Crystal & Space group & Case & measured & Method & Result \\
\hline
ZrTaNb2 & Fm-3m & - & - & revTPSS & average DOS within approximately ±0.2 eV of the Fermi level 1.706 states/eV per atom; average Fermi velocity 4.418 10⁵ m/s \\
Sc2AlTl & Fm-3m & - & - & MS0 & theoretical Eg 0.00 eV \\
NiLuZn & P-62m & - & - & HSE & average DOS within approximately ±0.2 eV of the Fermi level 0.607 states/eV per atom \\
ZrVB4 & P6/mmm & 2/2 SL & - & r²SCAN & electrical resistivity at 300 K 13.0 uOhm cm \\
ordered Cs2Te0.5Se0.5 & P4/mmm & - & - & HSE & me* 0.33 m0 \\
Ni3AuSn2 & P6/mmm & keeping the Ni3InSn2 lattice & - & PBEsol+DMFT & largest local d moment surviving at long times in the paramagnet 0.109 μ_B; largest instantaneous d-shell moment m_inst 0.977 μ_B; ratio of the quasiparticle effective mass to the band mass 1.440 \\
TiMoP & Pmmn & - & - & HSE & theoretical Eg 0.00 eV \\
MgTe & P42/mnm & under an applied pressure of 2 GPa & MgTe (P63mc) at ambient pressure: volume 32.42 Å³/atom (diffraction) & r²SCAN & V/N 33.2 Å^3/atom \\
K2MgCl2I2 & I4/mmm & - & - & r2SCAN+D4 & me* 0.45 m0 \\
RbCdP & P63/mmc & - & - & vdW-DF3-opt1 & compression modulus 33 GPa \\
Cd2HgZnSe3S & Pmm2 & +2.4% biaxial strain in the (001) plane, other dimensions held & - & r²SCAN & wavenumber of the lowest-lying optical phonon at the Brillouin zone centre (negative if imaginary) 28.86 1/cm \\
ZrGe2 & Fddd & keeping the TaGe2 lattice & - & HSE & average DOS within approximately ±0.2 eV of the Fermi level 0.247 states/eV per atom \\
Ta2VB4 & Immm & - & - & HSE & formation energy from the elements -0.84 eV per atom \\
ordered Ba0.5Sr0.5SeO3 & R-3 & - & - & SevenNet-0+D3(BJ) (machine-learned potential) & formation energy from the elements -1.96 eV per atom \\
PbSbO2Cl & Cmcm & - & density 7.2 g/cm³ (nadorite), a = 5.603, b = 12.245, c = 5.448 Å (diffraction, on the paper's own axes) & r²SCAN & density ρ 6.934 g/cm^3; average nearest-neighbor distance ⟨dNN⟩ 2.394 Å; lattice parameter along the a axis 5.632 Å; cell parameter along the b axis 12.36 Å; length of lattice vector c 5.457 Å; mean Cl–neighbor distance (16 nearest neighbors) 3.508 Å \\
Nb4InZnC2 & P-6m2 & - & - & MACE-MPA-0 (machine-learned potential) & V/N 15.6 Å^3/atom \\